Calculated properties

Task: estimate the M05 result for WMo3S6Te2 [P3m1] (+2.4% biaxial strain in the (0001) plane, other dimensions held).
Answer: calculated band gap 1.2 eV

Task: estimate the DFT-r2SCAN result for AlB2-type ScB2 ((0001) biaxial strain, ε = -1.6%).
Answer: average volume per atom 10 Å³ per atom
In experiments on unstrained ScB2 (P6/mmm), the volume is 10.08 Å³/atom (diffraction).

Q: What does rVV10 give for ScIn3Se4Te2 [Cm] (remark: without LO-TO splitting)?
A: The ω_max(Γ) is 220 cm-1.

Task: estimate the DFT-r2SCAN result for Cu2CdSnSe3Te [Cm] (-1.5% biaxial strain in the (010) plane).
Answer: average volume per atom 25 Å³ per atom

Q: What does DFT (LDA) give for As2TeSeCl2 [P-1] (remark: doubtful: it includes the strain energy of another functional's geometry)?
A: The heat of formation is -0.4 eV/atom.

Q: What does DFT-r2SCAN give for Ag2SnSSe2 [Cmc21]?
A: The lattice parameter along the a axis is 12.66 Å, the unit cell dimension b is 7.353 Å, the lattice constant c is 6.855 Å, the ρ_calc is 5.457 g/cm^3 and the average distance from each atom to its closest neighbor is 2.520 Å.

Q: What does DFT (LDA) give for Heusler Co2FeSi?
A: The DOS near EF (about ±0.2 eV) is 1.466 states/eV per atom, the average vF is 1.862 10⁵ m/s, the degree of spin polarisation around EF is -71.29 % and the largest local spin magnetic moment μ_spin is 2.461 Bohr magnetons.
As measured, it has an ordered moment of 2.6 μB (L2_1 full Heusler, for Fe, 300 K, XMCD at L2).

Q: What does DFT-HSE06 give for Y2C electride [R-3m] (+1.6% biaxial strain in the (0001) plane)?
A: The lowest optical-branch frequency at the BZ center (negative for an imaginary mode) is 124.3 cm-1.